- Cs$_{3}$NiO$_{2}$(O$_{2}$)$_{2}$ (space group P-1): r²SCAN+U cell volume per atom 23.9 Å³ per atom
- CaZn$_{2}$As$_{2}$ (space group P-3m1): r²SCAN+rVV10 cell volume per atom 20.5 Å³ per atom [experiment: volume 21.03 Å³/atom (diffraction)]
- BiCuI$_{4}$ (space group Imma): HSE06+D3 cell volume per atom 35.3 Å³ per atom
- Dy$_{2}$Pd$_{2}$In (space group P4/mbm): DFT (PBE) cell volume per atom 22.2 Å³ per atom
- Eu2Ti2O5S2 (space group I4/mmm): r2SCAN meta-GGA cell volume per atom 15.3 Å³ per atom
- K$_{2}$SeAt$_{6}$ (space group P4/mnc): r²SCAN+rVV10 cell volume per atom 41.4 Å³ per atom
- TiCoH$_{3}$ (space group Cmcm): r2SCAN meta-GGA cell volume per atom 6.8 Å³ per atom
- CuAuO$_{2}$ (space group Imma): r2SCAN meta-GGA cell volume per atom 13.7 Å³ per atom
- PbAu$_{2}$F$_{8}$ (space group I4/m): HSE06 hybrid DFT cell volume per atom 18.3 Å³ per atom
- Li2CrN2 (space group P-3m1): r2SCAN meta-GGA cell volume per atom 8.3 Å³ per atom
- YPt$_{2}$B (space group P6$_{2}$22): DFT (PBE) cell volume per atom 16.5 Å³ per atom
- IrSeBr (space group C2/m): r²SCAN+rVV10 cell volume per atom 22.7 Å³ per atom